DFT (PBE) run on GaHf₂ [I4/mcm], (101) facet, 4.2-Å-thick slab finished: density of states within about 0.2 eV of the Fermi energy = 1.260 states/eV per atom
r2SCAN meta-GGA run on SnSi₂Ge₃ [I4̄m2], (100) facet, hydrogen-terminated film, 6.1 Å thick finished: excess energy per unit surface area vs. the bulk and free H₂ molecules = 0.264 J m-2
DFT (PBE) run on Cs2Au2Br3Cl3 [Fmm2], (110) surface, 8.0 Å film finished: film thickness measured between the outermost atomic centers = 6.984 angstrom
PET-OMat-S (machine-learned potential) run on HgRu₂Si [P4/mmm], neutral ruthenium on the silicon site (Ru_Si), supercell size: 32 atoms, reference: pure elements finished: formation energy = 2.51 eV
DFT (PBE) run on Ga₂Sc₂Li [P4/mbm] finished: density of states within about 0.4 eV of the Fermi energy = 0.748 states/eV per atom
SevenNet-0 (machine-learned potential) run on MgZnO2 [R-3m], N substituting for O, 1 in 14 finished: ΔE_sub = 4.13 eV
optB88-vdW run on ZrTaC2 [P4/mmm] finished: maximum phonon frequency at Γ (simulation cell) = 634.6 cm-1
DFT-LDA run on lithium niobate [C2/m] finished: calculated band gap = 3.46 eV [measured: LiNbO3 (R3c): optical gap 3.91 eV (UV absorption edge at an absorption coefficient of 20 cm-1)]
DFT-LDA run on C11b niobium disilicide, (001) facet, 16.3-Å-thick slab finished: surface energy γ = 1.96 J m-2
DFT (PBEsol) run on bcc strontium, (001) facet, 21.0-Å-thick slab (remark: doubtful) finished: density of states within about 0.2 eV of the Fermi energy = 1.305 states/eV per atom
r2SCAN meta-GGA run on CrNaSe₂ [R3̄m], magnesium-on-chromium substitution (Mg_Cr), Mg doping level: 25% finished: unit-cell edge length a = 3.759 angstrom, unit cell dimension c = 20.66 angstrom, average bond length at the dopant site (6 nearest neighbors) = 2.672 angstrom, change in cell volume per atom = 1.713 %
DFT-LDA run on Mo₂S₃Se [P3̄m1], neutral molybdenum vacancy defect (Vac_Mo) (next to 3 S and 3 Se), 36-atom supercell finished: calculated HOMO-LUMO gap = 0.000 eV
DFT (PBEsol) run on TiHfSi₂ [Pmn2₁] finished: density of states within about 0.2 eV of the Fermi energy = 0.279 states/eV per atom
DFT (PBE) run on Cs2SnBr3I3 [Fmm2] finished: formation energy = -1.20 eV/atom
SCAN run on RuIr3O8 [Cmmm], Sb substituting for Ir (site 2 of 2), 1 in 6 finished: density of states within about 0.4 eV of the Fermi energy = 0.410 states/eV per atom
HSE06@PBE run on SnGe2SeTe2 [P3m1], (11-20) surface, 8.4 Å film finished: calculated band gap = 1.08 eV